PdScTe [F-43m, no. 216] by r²SCAN → shear modulus G 12 GPa, Young's modulus 36 GPa
FeGa2N3 [Cmc21, no. 36] by r²SCAN → shear modulus G 92 GPa, Young's modulus 237 GPa
Cu6Zn6Al [I4/mmm, no. 139] by r²SCAN → shear modulus G 39 GPa, Young's modulus 105 GPa
Na4Cl [R-3m, no. 166] by r²SCAN → shear modulus G 4 GPa, Young's modulus 11 GPa
CoSnTa2O8 [Immm, no. 71] by r2SCAN+U → shear modulus G 91 GPa, Young's modulus 238 GPa
LiNiAl2 [Fm-3m] by r2SCAN+rVV10 → shear modulus G 82 GPa, Young's modulus 200 GPa
Ag2HgZn2 [R-3m, no. 166] by r2SCAN+rVV10 → shear modulus G 25 GPa, Young's modulus 70 GPa
GaVO4 [Pa-3, no. 205] by r²SCAN → shear modulus G 18 GPa, Young's modulus 39 GPa
HgCdAs2P2 [C2221, no. 20] by r2SCAN+rVV10 → shear modulus G 23 GPa, Young's modulus 59 GPa
NiMn(CO3)2 [R-3, no. 148] by r2SCAN+U → shear modulus G 59 GPa, Young's modulus 154 GPa
Cs2NaGaOS2 [P21/c, no. 14] by r²SCAN → shear modulus G 10 GPa, Young's modulus 25 GPa
ZrCoSb [P63mc, no. 186] by r²SCAN → shear modulus G 74 GPa, Young's modulus 188 GPa [experiment: ZrCoSb (F-43m): Young's modulus = 207 GPa (sound velocities)]
Sr4Be2Al6O3(BO3)8 [R32] by r²SCAN → shear modulus G 23 GPa, Young's modulus 63 GPa
Cu2MgHfO4 [P2/m, no. 10] by r2SCAN+U → shear modulus G 47 GPa, Young's modulus 127 GPa
Ga6ON5 [P3m1] by r²SCAN → shear modulus G 82 GPa, Young's modulus 212 GPa
TlNbI3Br2Cl [P1] by r2SCAN+rVV10 → shear modulus G 4 GPa, Young's modulus 10 GPa
Cs2NaInSb2 [Ibam, no. 72] by r2SCAN+rVV10 → shear modulus G 9 GPa, Young's modulus 22 GPa
gamma-Fe2SiO4 [Fd-3m] by r2SCAN+U → shear modulus G 66 GPa, Young's modulus 178 GPa [experiment: shear modulus = 73.6 GPa (ultrasonic interferometry); Fe2SiO4 (Pnma): Young's modulus = 141 GPa (296 K, from the bulk modulus and Poisson's ratio measured by Chung)]
Os2TiAl [P4/mmm, no. 123] by r²SCAN → shear modulus G 128 GPa, Young's modulus 330 GPa
Pb3Sb8S15 [C2/c, no. 15] by r2SCAN+rVV10 → shear modulus G 14 GPa, Young's modulus 35 GPa
CuInSn2S4 [P21/c], no spin by r2SCAN+rVV10 → shear modulus G 24.4 GPa, Young's modulus 61.7 GPa
BaLaThCu3Sb4 [P1, no. 1] by r2SCAN+rVV10 → shear modulus G 47 GPa, Young's modulus 117 GPa
L12 Cu3Ag [Pm-3m, no. 221] by r²SCAN → shear modulus G 47 GPa, Young's modulus 128 GPa
Ti2MoGeC [Cmcm, no. 63] by GGA-PBEsol → shear modulus G 100 GPa, Young's modulus 256 GPa
BaGe [Cmcm] by r²SCAN → shear modulus G 20 GPa, Young's modulus 50 GPa
MgZr6Al3C8 [Pm, no. 6] by r²SCAN → shear modulus G 148 GPa, Young's modulus 355 GPa
SnGeTe2 [R3m, no. 160] by r²SCAN → shear modulus G 20 GPa, Young's modulus 50 GPa
Nb3Ge [P42/n, no. 86] by r²SCAN → shear modulus G 69 GPa, Young's modulus 184 GPa
InGa4S5 [Pnnm] by r2SCAN+rVV10 → shear modulus G 21 GPa, Young's modulus 52 GPa
Li2SiAs2 [Fdd2, no. 43] by r²SCAN → shear modulus G 27 GPa, Young's modulus 67 GPa
Mg2Ni3O5 [P21/m, no. 11] by r2SCAN+U → shear modulus G 111 GPa, Young's modulus 280 GPa
Ag2ZnSiO4 [P21, no. 4] by r²SCAN → shear modulus G 18 GPa, Young's modulus 50 GPa